First-principles data

Crystal  Space group  System  Theory  Remark  Result  experimental value
Hf2RuZn  P4/mmm  (110) surface, 13.6 Å film  r2SCAN+SOC  -  work function 4.34 eV  -
Ca3Pd2  P4/mbm  N_i (q = 0) center, 30-site supercell, μ_Pd at the Pd-rich limit  DFT-PBEsol  -  ΔEf -1.31 eV  -
C2MoSi  R3m  -  DFT-PBEsol  without LO-TO splitting  ω_max(Γ) 781 cm-1  -
shcherbinaite (O5V2)  -  -  r2SCAN+D3(BJ)  -  cell volume per atom 12.4 Å^3/atom  volume = 12.91 Å³/atom (diffraction)
FeO6Sb2  P42/mnm  Vac_O (q = 0) center (site 1 of 2), 36-atom cell, μi = μi(pure element)  DFT-HSE06  doubtful: it includes the strain energy of another functional's geometry  ΔEf 4.04 eV  -
CrPS3Te  C2/m  nanosheet, 2-layer slab  r2SCAN+rVV10  -  computed band gap Eg 1.01 eV  -
PdCd  P4/mmm  (110) surface, 4.2 Å film  DFT-r2SCAN  -  γ_surf 1.12 J/m2  -
SrPtH4  Immm  neutral Cu interstitial, 36-atom cell  WC  doubtful  total magnetic moment per cell 0.001 μ_B; maximum atom-resolved spin moment 0.000 μ_B  -